Experimentally, Sr (fcc, Fm-3m) has a Poisson's ratio of 0.28 (polycrystal).
Task: estimate the r²SCAN result for body-centered cubic Sr.
Answer: ν (Hill average) 0.356

Q: What does PBEsol give for Zn4SnSiO8 in F-43m?
A: The ν (Hill average) is 0.376, the polycrystalline P-wave velocity is 6.314 km/s, the speed of sound (shear waves, polycrystal) is 2.811 km/s and the Debye temperature (elastic) is 429.5 K.

Task: estimate the LDA result for Sr3AsBr3 in Pm-3m.
Answer: ν (Hill average) 0.253, polycrystalline P-wave velocity 3.953 km/s, speed of sound (shear waves, polycrystal) 2.272 km/s and Debye temperature (elastic) 235.7 K

Task: estimate the PBE result for the In-Mo compound InMo3 in Fm-3m, #225.
Answer: ν (Hill average) 0.403

In experiments on Au (Fm-3m), the Poisson's ratio is 0.4 (298 K), the longitudinal speed of sound is 3.24 km/s (polycrystal, 295 K), the transverse speed of sound is 1190 m/s (fcc) and the Debye temperature is 165 K (fcc).
Q: What does PBE give for fcc Au?
A: The ν (Hill average) is 0.436, the polycrystalline P-wave velocity is 3.010 km/s, the speed of sound (shear waves, polycrystal) is 1.010 km/s and the Debye temperature (elastic) is 130.7 K.

Task: estimate the PBEsol result for Mg2ZrO4 (magnesium zirconium oxide) in I-42d, #122 (remark: doubtful).
Answer: ν (Hill average) 0.333 and polycrystalline P-wave velocity 5.524 km/s

As measured, NaBr (Fm-3m) has a Poisson's ratio of 0.26 (cubic, 293 K, polycrystal average from single-crystal data), a longitudinal speed of sound of 3.284 km/s (298 K), a transverse speed of sound of 1.89 km/s (at 298 K) and a Debye temperature of 225 K (cubic, single crystal).
Q: What does r²SCAN give for rock salt NaBr in Fm-3m, #225?
A: The ν (Hill average) is 0.248, the polycrystalline P-wave velocity is 3.548 km/s, the speed of sound (shear waves, polycrystal) is 2.054 km/s and the Debye temperature (elastic) is 228.0 K.

Task: estimate the r²SCAN result for TaFe3 in Fm-3m.
Answer: ν (Hill average) 0.327, polycrystalline P-wave velocity 4.881 km/s, speed of sound (shear waves, polycrystal) 2.474 km/s and Debye temperature (elastic) 350.4 K

Task: estimate the PET-MAD-S 1.6 (machine-learned potential) result for Cs2PbSnCl6 in Fm-3m.
Answer: ν (Hill average) 0.324, polycrystalline P-wave velocity 3.132 km/s, speed of sound (shear waves, polycrystal) 1.597 km/s and Debye temperature (elastic) 162.1 K

Task: estimate the PBEsol result for cubic perovskite SrNbO3 in Pm-3m, #221.
Answer: ν (Hill average) 0.302, polycrystalline P-wave velocity 7.225 km/s, speed of sound (shear waves, polycrystal) 3.848 km/s and Debye temperature (elastic) 544.7 K

Task: estimate the PBE result for MnCoAlSi (manganese cobalt aluminum silicide) in F-43m, #216.
Answer: ν (Hill average) 0.265, polycrystalline P-wave velocity 7.641 km/s, speed of sound (shear waves, polycrystal) 4.321 km/s and Debye temperature (elastic) 641.4 K

In the lab, GaP (F-43m) shows a Poisson's ratio of 0.31 (single crystal), a longitudinal speed of sound of 6.33 km/s, a transverse speed of sound of 3.75 km/s and a Debye temperature of 445 K (cubic, 300 K).
Q: What does PET-OMAD-S (machine-learned potential) give for zinc blende GaP?
A: The ν (Hill average) is 0.259, the polycrystalline P-wave velocity is 5.771 km/s, the speed of sound (shear waves, polycrystal) is 3.291 km/s and the Debye temperature (elastic) is 400.5 K.